DFT results

In experiments on LiFeO2 (tetragonal, I41/amd), the ordered moment is 4.5 μB (for Fe, 77 K). Within r²SCAN+U, lithium iron(III) oxide [#92] is found to have a largest site-resolved magnetic moment of 3.71 μB, a μ0M of 0.00 T and an energy change from FM to the most stable non-FM ordering of -262 meV per magnetic atom. Within DFT-r2SCAN, CuAl2Cr3S8 [R3m] is found to have a largest site-resolved magnetic moment of 2.73 μB, a μ0M of 0.00 T and an energy change from FM to the most stable non-FM ordering of -6 meV per magnetic atom. Within r²SCAN+rVV10, Sn2CoDy [#129] (remark: 4f moments left out) is found to have a largest site-resolved magnetic moment of 1.12 μB, a μ0M of 0.00 T, a magnitude of the spin polarization at the Fermi level of 0.00 % and an energy change from FM to the most stable non-FM ordering of -65 meV per magnetic atom. Within DFT-r2SCAN, Mn4Zr3Ge4 [#71] is found to have a largest site-resolved magnetic moment of 3.29 μB, a μ0M of 0.00 T, a magnitude of the spin polarization at the Fermi level of 0.00 % and an energy change from FM to the most stable non-FM ordering of -79 meV per magnetic atom. Ga8Co2Mn [#65] was studied in DFT-r2SCAN (remark: the magnetic order is undecided), where its largest site-resolved magnetic moment equals 2.91 μB, its μ0M equals 0.00 T, its magnitude of the spin polarization at the Fermi level equals 0.00 % and its energy change from FM to the most stable non-FM ordering equals -2 meV per magnetic atom. In the lab, AlMnF5 (phase not stated) shows an ordered moment of 4.05 μB (for Mn, 1.2 K). AlMnF5 [#63] was studied in r²SCAN+U, where its largest site-resolved magnetic moment equals 4.19 μB, its μ0M equals 0.00 T and its energy change from FM to the most stable non-FM ordering equals -1 meV per magnetic atom. YC2O6 [#15] was studied in DFT-r2SCAN, where its largest site-resolved magnetic moment equals 0.15 μB, its μ0M equals 0.12 T, its magnitude of the spin polarization at the Fermi level equals 100 % and its energy change from FM to the most stable non-FM ordering equals 36 meV per magnetic atom. Within DFT-r2SCAN, IrTaTi4 [#12] is found to have a largest site-resolved magnetic moment of 0.39 μB, a μ0M of 0.00 T, a magnitude of the spin polarization at the Fermi level of 0.00 % and an energy change from FM to the most stable non-FM ordering of -7 meV per magnetic atom. ZrCrCuS4 [#74] was studied in DFT-r2SCAN, where its largest site-resolved magnetic moment equals 2.76 μB, its μ0M equals 0.00 T and its energy change from FM to the most stable non-FM ordering equals -14 meV per magnetic atom. When V2WO6 (P42/mnm) is measured, the ordered moment is 0.9 μB (for V, neutron powder diffraction). V2WO6 [P42/mnm] was studied in DFT-r2SCAN, where its largest site-resolved magnetic moment equals 1.42 μB, its μ0M equals 0.00 T and its energy change from FM to the most stable non-FM ordering equals -25 meV per magnetic atom. Cu3YO4 [#223] was studied in DFT-r2SCAN, where its largest site-resolved magnetic moment equals 0.34 μB, its μ0M equals 0.00 T, its magnitude of the spin polarization at the Fermi level equals 0.00 % and its energy change from FM to the most stable non-FM ordering equals -13 meV per magnetic atom. Zr3TiFe8 [R3m] was studied in DFT-r2SCAN, where its largest site-resolved magnetic moment equals 2.53 μB, its μ0M equals 0.94 T and its magnitude of the spin polarization at the Fermi level equals 4 %. Within DFT-r2SCAN, RuMnAs4 [#10] is found to have a largest site-resolved magnetic moment of 3.01 μB, a μ0M of 0.00 T, a magnitude of the spin polarization at the Fermi level of 0.00 % and an energy change from FM to the most stable non-FM ordering of -58 meV per magnetic atom. Within r²SCAN+rVV10, Li2BaAs [Pmmn] is found to have a largest site-resolved magnetic moment of 0.09 μB and a μ0M of 0.00 T. Within r²SCAN+rVV10, NiRu11O48 [P1] (remark: the magnetic order is undecided) is found to have a largest site-resolved magnetic moment of 0.89 μB, a μ0M of 0.03 T and an energy change from FM to the most stable non-FM ordering of 0.0 meV per magnetic atom. CoY3O6 [#36] was studied in DFT-r2SCAN, where its largest site-resolved magnetic moment equals 2.71 μB, its μ0M equals 0.35 T and its energy change from FM to the most stable non-FM ordering equals 1 meV per magnetic atom. Within DFT-r2SCAN, AlFe2CrB4 [#47] (remark: the magnetic order is undecided) is found to have a largest site-resolved magnetic moment of 1.64 μB, a μ0M of 0.00 T, a magnitude of the spin polarization at the Fermi level of 0.00 % and an energy change from FM to the most stable non-FM ordering of -2 meV per magnetic atom. Co2RuSn [Fm-3m] was studied in DFT-r2SCAN, where its largest site-resolved magnetic moment equals 1.76 μB, its μ0M equals 1.06 T, its magnitude of the spin polarization at the Fermi level equals 37 % and its energy change from FM to the most stable non-FM ordering equals 107 meV per magnetic atom. W2Ta8Ti [#12] was studied in DFT-r2SCAN (remark: the magnetic order is undecided), where its largest site-resolved magnetic moment equals 0.37 μB, its μ0M equals 0.00 T, its magnitude of the spin polarization at the Fermi level equals 0.00 % and its energy change from FM to the most stable non-FM ordering equals -2 meV per magnetic atom. Ni12Mn3Sb [#229] was studied in DFT-r2SCAN, where its largest site-resolved magnetic moment equals 3.55 μB, its μ0M equals 1.11 T, its magnitude of the spin polarization at the Fermi level equals 23 % and its energy change from FM to the most stable non-FM ordering equals 60 meV per magnetic atom. Y13Co2 [C2/m] was studied in DFT-r2SCAN, where its largest site-resolved magnetic moment equals 1.36 μB, its μ0M equals 0.00 T and its magnitude of the spin polarization at the Fermi level equals 0.00 %. CrFeTeO6 [#102] was studied in DFT-r2SCAN, where its largest site-resolved magnetic moment equals 3.90 μB, its μ0M equals 0.24 T and its energy change from FM to the most stable non-FM ordering equals -75 meV per magnetic atom. Sr4Mg4HgCo3P8O32 [#1] was studied in r²SCAN+U (remark: the magnetic order is undecided), where its largest site-resolved magnetic moment equals 2.61 μB, its μ0M equals 0.06 T and its energy change from FM to the most stable non-FM ordering equals -1 meV per magnetic atom. Sc2Zr3Ge4 [Pnma] was studied in DFT-r2SCAN (remark: the magnetic order is undecided), where its largest site-resolved magnetic moment equals 0.20 μB, its μ0M equals 0.08 T, its magnitude of the spin polarization at the Fermi level equals 11 % and its energy change from FM to the most stable non-FM ordering equals 4 meV per magnetic atom. Co12Sc2Si7 [#174] was studied in DFT-r2SCAN (remark: the magnetic order is undecided), where its largest site-resolved magnetic moment equals 1.17 μB, its μ0M equals 0.00 T, its magnitude of the spin polarization at the Fermi level equals 0.00 % and its energy change from FM to the most stable non-FM ordering equals -4 meV per magnetic atom. Within r²SCAN+U, CdNi8Co3P8O32 [#1] (remark: the magnetic order is undecided) is found to have a largest site-resolved magnetic moment of 2.61 μB, a μ0M of 0.14 T and an energy change from FM to the most stable non-FM ordering of -5 meV per magnetic atom. anti-Th3P4-type Y4Sb3 was studied in DFT-r2SCAN, where its largest site-resolved magnetic moment equals 0.31 μB, its μ0M equals 0.16 T, its magnitude of the spin polarization at the Fermi level equals 28 % and its energy change from FM to the most stable non-FM ordering equals 12 meV per magnetic atom. Within r²SCAN+rVV10, Mg4VO5 [I4/m] is found to have a largest site-resolved magnetic moment of 2.16 μB, a μ0M of 0.00 T and an energy change from FM to the most stable non-FM ordering of -56 meV per magnetic atom. When MnSi (P213) is measured, the ordered moment is 0.4 μB (B20, for Mn, approximate, low-temperature helical phase) and the saturation magnetisation is 0.205 T (B20, bulk). Within DFT-r2SCAN, B20 manganese monosilicide [#198] is found to have a largest site-resolved magnetic moment of 2.19 μB, a μ0M of 1.00 T, a magnitude of the spin polarization at the Fermi level of 67 % and an energy change from FM to the most stable non-FM ordering of 59 meV per magnetic atom. Within DFT-r2SCAN, Al3PdTi2 [#194] is found to have a largest site-resolved magnetic moment of 1.00 μB, a μ0M of 0.32 T, a magnitude of the spin polarization at the Fermi level of 28 % and an energy change from FM to the most stable non-FM ordering of 13 meV per magnetic atom. RuCr7Nd8O24 [#2] was studied in r²SCAN+U (remark: 4f moments left out), where its largest site-resolved magnetic moment equals 2.38 μB, its μ0M equals 0.05 T and its energy change from FM to the most stable non-FM ordering equals -41 meV per magnetic atom. Ba8Mn8O21 [Pm] was studied in r²SCAN+U, where its largest site-resolved magnetic moment equals 3.19 μB, its μ0M equals 0.00 T and its energy change from FM to the most stable non-FM ordering equals -71 meV per magnetic atom.